r2SCAN+U run on Mn2CoCsO6 in P-31m, No. 162 finished: bulk modulus = 70 GPa
r2SCAN run on GaNb6Ge in Pm-3, No. 200 finished: r2SCAN logarithmically averaged phonon energy ħω_log = 12.7 meV, London magnetic penetration depth of the defect-free crystal from r2SCAN = 93 nm, coherence length ξ of the defect-free superconductor calculated with the r2SCAN functional = 3 nm, relative width of the superconducting gap distribution on the Fermi surface (r2SCAN functional) = 34 %, r2SCAN product λ⟨ω²⟩ of EPC constant and mean square phonon frequency = 591 meV²
r2SCAN run on Zn2AuAg in P2_1, No. 4 finished: V/N = 15.9 Å³/atom; vs experimental value: Zn2AuAg (Fm-3m): volume 15.60 Å³/atom (diffraction)
PBE0 run on Ti3Zn2O8 in P-1, No. 2 finished: heat of formation = -2.67 eV/atom
Boltzmann equation in PET-MAD, on a structure that the potential relaxed and DFT didn't run on BeMg2S3 in Imm2, No. 44, temperature: 300 finished: direction-averaged lattice thermal conductivity at room temperature from the phonon BTE with a machine-learning interatomic potential = 24.79 W m-1 K-1, lattice thermal conductivity along the most conductive direction at room temperature from the Boltzmann transport equation with a machine-learned potential = 24.90 W m-1 K-1, lowest directional lattice thermal conductivity at room temperature from the Boltzmann transport equation with a machine-learning interatomic potential = 24.68 W m-1 K-1, ratio of largest to smallest principal lattice thermal conductivity at room temperature from the phonon Boltzmann equation with a machine-learnt potential = 1.01, isotopically pure mean κ_L at room temperature (MLIP, BTE) = 25.83 W m-1 K-1, mode-averaged relative phonon linewidth ⟨Γ/ω⟩ (MLFF + BTE, 300 K) = 0.70 %
r2SCAN+U run on LuNiO3 in P21/c finished: bulk modulus = 201 GPa
r2SCAN+U run on MoZnBaF7 in P2_1/c, No. 14 finished: density = 5.16 g/cc, energy above the lowest-energy combination of other phases = -6 meV atom⁻¹
r2SCAN run on LiNaC12 in Immm, No. 71 finished: lowest principal value of ρ_e-ph at room temperature from the r2SCAN functional = 3.34 μΩ-cm, resistivity anisotropy ρ_max/ρ_min (r2SCAN) = 12.32, ρ_ph(77 K) from Ziman's formula with r2SCAN = 0.34 μΩ-cm, temperature coefficient of the phonon-limited resistivity at room temperature in r2SCAN = 0.681 % per K, Drude momentum relaxation time at room temperature calculated with r²SCAN = 33.4 fs, intraband plasma energy at the r2SCAN level = 5.50 eV
r2SCAN run on Bi2Rb3SbF12 in Pna2_1, No. 33 (remark: without LO-TO splitting) finished: highest phonon wavenumber at q = 0 (without LO–TO splitting) = 534 cm⁻¹
G0W0 with spin-orbit coupling run on Ga2Na2SiP4 in P-42_1m, No. 113 finished: calculated VBM–CBM gap = 1.23 eV
r2SCAN+rVV10 run on SnHfGeS4 in Pnma, No. 62 finished: heat of formation = -0.97 eV/atom
G0W0@r2SCAN run on 3C-SiC in F-43m, No. 216, start: r²SCAN, carriers: electrons finished: minimum eigenvalue of the G0W0 electron effective mass tensor = 0.29 m_0, m_e* (G0W0, heaviest direction) = 0.29 m_0, m*_DOS (electrons, G0W0) = 0.67 m_0, assured G0W0 electron DOS effective mass = 0.67 m_0, N_v*K* (electrons, G_0W_0) = 3.5, assured G₀W₀ conduction-band complexity factor = 3.5
r2SCAN run on Pd3Ag2O9 in Cmmm, No. 65 finished: calculated VBM–CBM gap = 0.00 eV
HSE06+D3 run on anatase TiO2 in I41/amd finished: magnetic moment = 0.00 Bohr magnetons per atom
r2SCAN with the gap of HSE06, with independent particles run on 1T-GeS2 in P-3m1, No. 164 finished: maximum refractive index over all polarization directions at a wavelength of 1550 nm = 2.97
r2SCAN run on Li7Pb2 in P-3m1 finished: reflectance difference between polarizations at 532 nm = 12 points
r2SCAN+U run on Pa4Cu2O11 in C222_1, No. 20 finished: heat of formation = -3.30 eV/atom
r2SCAN run on TiZr3Zn4N8(01-11) surface in P3m1, No. 156 finished: surface energy γ = 1.39 J m-2
Boltzmann equation in PET-MAD, on a structure that the potential relaxed and DFT didn't run on SnPtO4 in Cmmm, No. 65, temperature: 300 finished: direction-averaged lattice thermal conductivity at room temperature from the phonon BTE with a machine-learning interatomic potential = 21.51 W m-1 K-1, lattice thermal conductivity along the most conductive direction at room temperature from the Boltzmann transport equation with a machine-learned potential = 34.84 W m-1 K-1, lowest directional lattice thermal conductivity at room temperature from the Boltzmann transport equation with a machine-learning interatomic potential = 13.86 W m-1 K-1, ratio of largest to smallest principal lattice thermal conductivity at room temperature from the phonon Boltzmann equation with a machine-learnt potential = 2.51, isotopically pure mean κ_L at room temperature (MLIP, BTE) = 21.89 W m-1 K-1, mode-averaged relative phonon linewidth ⟨Γ/ω⟩ (MLFF + BTE, 300 K) = 1.11 %
r2SCAN run on GaLi2C3 in P-3m1, No. 164 finished: V/N = 11.5 Å³/atom
r2SCAN+rVV10, harmonic run on SnHg2Ag3CsAs4Te2Se10 in C2, No. 5, element: Cs finished: lowest Γ-point optical phonon frequency (r2SCAN, negative if imaginary) = 16 cm⁻¹, max. phonon frequency at q = 0 (r2SCAN, without NAC) = 270 cm⁻¹, ω_min at cell-doubling q-points (r2SCAN, negative if imaginary) = 11 cm⁻¹, most negative vibrational frequency with the r2SCAN meta-GGA (0 if all frequencies are real) = 0 cm⁻¹, maximum phonon wavenumber at the r2SCAN level = 273 cm⁻¹, average phonon frequency (r2SCAN) = 118 cm⁻¹
r2SCAN+rVV10 run on CsRbK2Pd2P4 in Amm2 finished: magnetic moment = 0.00 Bohr magnetons per atom
r2SCAN+rVV10 run on MnAl2Sb2Te in P3m1 finished: density = 4.47 g/cc, energy above the lowest-energy combination of other phases = 40 meV atom⁻¹, cohesive energy E_c = 3.48 eV/atom
Boltzmann equation in PET-MAD, on a structure that the potential relaxed and DFT didn't run on PbLaY3Ge3O13 in P63, temperature: 300 finished: relative coherence contribution to the lattice thermal conductivity at room temperature (BTE, machine-learned potential) = 50.58 %, τ_4ph⁻¹/τ_tot⁻¹ for heat-carrying phonons at room temperature (machine-learned potential, Boltzmann equation) = 7.9 %, Λ_50 at room temperature (phonon BTE, MLIP) = 3.8 nm, lattice thermal conductivity along the a axis at room temperature from the Boltzmann transport equation with a machine learning interatomic potential = 0.87 W m-1 K-1, lattice contribution to the thermal conductivity along b at room temperature (Boltzmann transport, ML interatomic potential) = 0.87 W m-1 K-1, lattice thermal conductivity along [001] at room temperature obtained by solving the BTE with MLIP force constants = 1.58 W m-1 K-1